TiMoRu2 in P4/mmm; PET-MAD-S 1.6 (machine-learned potential); E_f: -0.32 eV/atom
InGaN2 in Cm; r²SCAN; E_f: -0.33 eV/atom
α-Si3N4 in P31c; LDA (remark: doubtful: it includes the strain energy of another functional's geometry); E_f: -1.48 eV/atom; vs experiment: formation enthalpy = -828.7 kJ/mol, or -1.227 eV/atom (powder, 298.15 K, fluorine combustion calorimetry)
Sc2GaN3 in P63/mmc; PET-MAD-S 1.6 (machine-learned potential); E_f: -1.49 eV/atom
Fe2PtNi in Pmmm; r²SCAN; E_f: -0.22 eV/atom
CoFe in Fd-3m; r2SCAN+rVV10 (remark: doubtful: it includes the strain energy of another functional's geometry); E_f: 0.02 eV/atom
TiSiO4 in F-43m; SCAN; E_f: -3.16 eV/atom
RbKHo2S4 in C2/m; PBE; E_f: -1.81 eV/atom
NaMnAsO4 in Pnma; r²SCAN (remark: not the ground state; doubtful: it includes the strain energy of another functional's geometry); E_f: -1.81 eV/atom
B2NP in R3m; LDA (remark: doubtful: it includes the strain energy of another functional's geometry); E_f: -0.43 eV/atom
Sn3Ge2 in R-3m; LDA; E_f: 0.27 eV/atom
MgCd2HgS4 in P1, P1-ordered, unlike-pair fraction 56%; PBE+D3(BJ) (remark: doubtful: it includes the strain energy of another functional's geometry); E_f: -0.79 eV/atom
MnFe2Co2 in Fmmm; r²SCAN (remark: doubtful: it includes the strain energy of another functional's geometry); E_f: 0.06 eV/atom
AlB2P3 in P-6m2; PBEsol+D3(BJ) (remark: doubtful: it includes the strain energy of another functional's geometry); E_f: 0.10 eV/atom
GeF2 in P212121; PET-MAD-S 1.6 (machine-learned potential); E_f: -2.19 eV/atom; vs experiment: formation enthalpy = -157.35 kcal/mol (298 K)
Sr2ZrSnO6 in I4/m; PBEsol; E_f: -2.88 eV/atom